First-principles data

Task: estimate the r2SCAN+U+rVV10 result for Mo3Al2O12 (Ia-3d, No. 230).
Answer: shear modulus 39 GPa and Young's modulus 98 GPa

Q: What does r2SCAN give for PdRuCo (R-3m, No. 166)?
A: The shear modulus is 95 GPa and the Young's modulus is 250 GPa.

Task: estimate the r2SCAN result for Ga3Si6N11 (P-62m, No. 189).
Answer: shear modulus 96 GPa and Young's modulus 235 GPa

Q: What does r2SCAN give for NiZr2N3 (P21/m)?
A: The shear modulus is 66 GPa and the Young's modulus is 177 GPa.

Task: estimate the r2SCAN result for SrLaAlTiO6 (Pmmm).
Answer: shear modulus 127 GPa and Young's modulus 313 GPa

Task: estimate the r2SCAN result for Ir2BaO6 (P6_3/mcm, No. 193).
Answer: shear modulus 32 GPa and Young's modulus 87 GPa

Task: estimate the r2SCAN+rVV10 result for Y3DyS6 (P2_1/m, No. 11).
Answer: shear modulus 43 GPa and Young's modulus 112 GPa

Experiment gives AlO(OH) (Pnma) a shear modulus of 117.2 GPa (by Brillouin spectroscopy, on a single crystal).
Task: estimate the r2SCAN+rVV10 result for diaspore (AlO(OH)) (Pnma).
Answer: shear modulus 124 GPa and Young's modulus 296 GPa

Q: What does r2SCAN give for Ga2Ni3Ge (P-6m2, No. 187)?
A: The shear modulus is 76 GPa and the Young's modulus is 195 GPa.

Q: What does r2SCAN give for Sn7BeLa14Ca6O42 (R3, No. 146)?
A: The shear modulus is 55 GPa and the Young's modulus is 141 GPa.

Q: What does r2SCAN give for TiTl2O3 (Pnma, No. 62)?
A: The shear modulus is 15 GPa and the Young's modulus is 37 GPa.

Q: What does r2SCAN give for Sr2HfO4 (P42/ncm)?
A: The shear modulus is 64 GPa and the Young's modulus is 165 GPa.